Calculated properties

1. Co6 Si5 Zr3 (space group Pmmn, No. 59): r2SCAN meta-GGA V/N 13.2 Å³/atom
2. copper monotelluride (CuTe) (space group P-3m1, No. 164): r2SCAN+rVV10 V/N 23.5 Å³/atom [expt.: CuTe (Pmmn): volume = 22.45 Å³/atom (diffraction)]
3. cubic antiperovskite Ca3SiO: r2SCAN meta-GGA V/N 20.7 Å³/atom [expt.: Ca3SiO (Pnma): volume = 20.98 Å³/atom (diffraction)]
4. Pd15 Sn4 Ti1 (space group P4/mmm, No. 123): r2SCAN meta-GGA V/N 15.8 Å³/atom
5. Co8 Sn1 (space group I4/mmm, No. 139): r2SCAN meta-GGA V/N 11.8 Å³/atom
6. Hf3Ni8Cu (space group R3m): r2SCAN meta-GGA V/N 12.8 Å³/atom
7. Zr2PdGa8 (space group P4/mmm): r2SCAN meta-GGA V/N 17.2 Å³/atom
8. Al1 Pd5 Sn1 (space group P4/mmm, No. 123): r2SCAN meta-GGA V/N 16.1 Å³/atom
9. B1 Ni2 Zn1 (space group C2/m, No. 12): r2SCAN meta-GGA V/N 9.9 Å³/atom
10. Ba4Ga3Si20 clathrate: r2SCAN meta-GGA V/N 21.0 Å³/atom
11. As2 Hf3 (space group Pnma, No. 62): r2SCAN meta-GGA V/N 19.4 Å³/atom
12. ScTi2Ni3 (space group P4/mmm): r2SCAN meta-GGA V/N 14.2 Å³/atom
13. Li4HfS4 (space group C2/m): r2SCAN meta-GGA V/N 19.1 Å³/atom
14. Al5 La2 Pd3 (space group Ibam, No. 72): r2SCAN meta-GGA V/N 19.9 Å³/atom
15. LaAg2TeO6 (space group P21/c): r2SCAN meta-GGA V/N 13.7 Å³/atom
16. Ba1 H2 I1 (space group Amm2, No. 38): r2SCAN+rVV10 V/N 25.6 Å³/atom